We ran PET-OMAD-S (machine-learned potential) on Zn3PdAg [C2/c, #15] (at 7.5 GPa) and found that its average volume per atom is 13.6 Å³/atom. We ran HSE06 on ordered Zr2Ge0.5Si0.5 [I422, #97] (remark: doubtful: it includes the strain energy of another functional's geometry) and found that its ΔE_f is -0.86 eV atom⁻¹. We ran r²SCAN on Sc4RuIr3 [Im-3m] and found that its average volume per atom is 16.5 Å³/atom. We ran PET-OMAD-S (machine-learned potential) on rock-salt YP [Fm-3m] and found that its average volume per atom is 22.0 Å³/atom. In experiments on it, the volume is 22.69 Å³/atom (diffraction).